## Nb$_{3}$B$_{4}$ [Immm, orthorhombic], +2% biaxial (100) strain at constant perpendicular cell length
HSE results
calculated band-gap energy: 0.00 eV
expt.: unstrained Nb3B4 (Immm): band gap 0 eV (metallic, no gap)

## Zr$_{3}$Ti$_{3}$Sn$_{2}$Pb [P$\bar{6}$2m, hexagonal]
HSE results
electronic DOS in a window of about ±0.2 eV centered on the Fermi energy: 0.489 states/eV per atom

## C$_{14}$H$_{4}$Te$_{12}$ [P$\bar{1}$, triclinic]
r2SCAN+D4 results
calculated band-gap energy: 0.49 eV

## Ir3RuS8 [R-3]
GGA-PBEsol results
electronic DOS in a window of about ±0.4 eV centered on the Fermi energy: 0.611 states/eV per atom

## AlSe [Fm$\bar{3}$m, cubic]
rev-vdW-DF2 results
V/N: 20.4 Å³/atom

## BaOsGeO$_{6}$ [P$\bar{3}$1m, trigonal]
r²SCAN results
E$_{form}$: -1.71 eV/atom

## Rb2PdPtO4 [Amm2, #38], biaxially strained by -2.4% in the (100) plane
GGA-PBEsol results
electronic DOS in a window of about ±0.2 eV centered on the Fermi energy: 0.742 states/eV per atom
E$_{strain}$: 5.589 meV/atom
⟨σ$_{∥}$⟩ (tension positive): -1.567 GPa

## Y$_{3}$MoO$_{6}$ [R$\bar{3}$, rhombohedral]
SOGGA results
remark: doubtful: it includes the strain energy of another functional's geometry
E$_{form}$: -3.01 eV/atom

## C4H10F4GeS2 [P21/c]
SevenNet-0+D3(BJ) (machine-learned potential) results
remark: without LO-TO splitting
ω$_{max}$(Γ): 3101 cm⁻¹

## mawsonite Cu$_{6}$Fe$_{2}$SnS$_{8}$, under biaxial strain of +1.5% in the (001) plane
HSE results
remark: not the ground state; doubtful: the run may have ended in a false, metastable or unconverged electronic or spin state
largest on-site spin moment: 3.519 μ_B

## 6H-ZnS
GGA-PBEsol results
ε$_{s}$: 9.0
expt.: ZnS (phase not stated): static permittivity 8.32 (298 K, component 11, clamped, at 10 kHz)

## LiCo2IO6 [R3], +1.5% biaxial strain in the (10-10) plane, other dimensions held
HSE results
remark: doubtful: two programs disagree under PBEsol
E$_{strain}$: 4.147 meV/atom

## Bi$_{2}$AlS$_{4}$I [C2/m, monoclinic], under biaxial strain of -2% in the (001) plane
AM05 results
calculated band-gap energy: 1.13 eV

## Nb$_{2}$MnRu$_{3}$ [P4/mmm, tetragonal]
WC results
remark: not the ground state
net magnetic moment μ: 0.71 μ_B/atom

## Cu3Au-type CrPt$_{3}$, under biaxial strain of -1.5% in the (110) plane
WC results
net magnetic moment μ: 0.67 μ_B/atom
expt.: unstrained CrPt3 (Cu3Au type, Pm-3m): saturation moment per atom 0.545 μB (0 K, ordered state)

## La$_{4}$Sn$_{2}$O [I4/mmm, tetragonal]
MACE-MPA-0 (machine-learned potential) results
remark: without LO-TO splitting
ω$_{max}$(Γ): 283 cm⁻¹

## Ca7Bi3O2 [I4/mmm]
GGA-PBEsol results
electronic DOS in a window of about ±0.4 eV centered on the Fermi energy: 0.427 states/eV per atom
Hill-averaged shear modulus G$_{H}$: 23.33 GPa
VRH-averaged elastic modulus E: 59.44 GPa
elastic modulus C$_{11}$: 89.08 GPa
elastic modulus C$_{12}$: 34.43 GPa
elastic modulus C$_{13}$: 35.95 GPa

## YTaN2O [P4mm]
SevenNet-l3i5+D3(BJ) (machine-learned potential) results
remark: without LO-TO splitting
ω$_{max}$(Γ): 695 cm⁻¹

## PbHgSe$_{2}$ [P4/mmm, tetragonal]
BEEF-vdW results
calculated band-gap energy: 0.00 eV

## Pd$_{7}$Tl [Fm$\bar{3}$m, cubic]
rev-vdW-DF2 results
V/N: 16.0 Å³/atom

## ScGaAl2N4 [C2/m]
HSE results
calculated band-gap energy: 3.09 eV

## Ca$_{3}$PdGa$_{3}$Ge$_{2}$ [P$\bar{6}$2m, hexagonal], under biaxial strain of +3% in the (0001) plane
r²SCAN results
a: 7.175 Å
lattice parameter c: 4.278 Å
density: 5.059 g/cm^3
average nearest-neighbor distance: 2.838 Å
smallest first-neighbour distance of calcium: 3.010 Å
longest Ca–X distance (X = first-shell neighbor): 3.724 Å

## KVN$_{2}$ [Fd$\bar{3}$m, cubic]
HSE results
a: 8.176 Å
density: 2.870 g/cm^3
average nearest-neighbor distance: 2.175 Å

## Xe [P6$_{3}$/mmc, hexagonal], at 6 GPa
PBEsol+D3(BJ) results
calculated E$_{g}$^dir: 6.499 eV
expt.: Xe (Fm-3m) at ambient pressure: band gap 9.33 eV (limit of the j=3/2 exciton series)